Simulation summary

According to HSE06 hybrid DFT, Ca2AlF8 (C2/m) (+4.5% shear strain between [100] and [010]) (remark: without LO-TO splitting) has a highest zone-center phonon frequency of 589 cm-1.
According to AM05, Au3Cu (P63/mmc) has a volume of 15.6 Å³/atom. Experimentally, Au3Cu (Pm-3m) has a volume of 15.58 Å³/atom (diffraction).
At the r2SCAN meta-GGA level, Sc2S (P-3m1) (+3.6% uniaxial strain along [1-100]) shows a theoretical band gap of 0.00 eV.
According to r2SCAN meta-GGA, HfAu (P4/mmm) has a phonon-limited resistivity at 300 K of 25.1 μΩ cm.
According to DFT (PBEsol), AlNb2GaSb2 (P-4m2) has an elastic constant C33 of 218.5 GPa, an elastic constant C44 of 92.20 GPa, a Poisson's ratio (Hill average) of 0.244, a longitudinal speed of sound in a polycrystal of 5.513 km/s, a transverse speed of sound in a polycrystal of 3.209 km/s and an elastic Debye temperature of 397.4 K.
At the PET-OMat-S (machine-learned potential) level, ScPtAu (I4mm) shows an elastic constant C44 of 49.65 GPa and a Poisson's ratio (Hill average) of 0.367.
According to HISS, CrIr5 (P-62m) has a volume of 13.3 Å³/atom.
According to SevenNet-l3i5 (machine-learned potential), Ag2Sb (C2/c) (remark: doubtful: it relaxed to a cell whose proportions differ from the given one's by over 8%) has a bulk modulus of 69 GPa.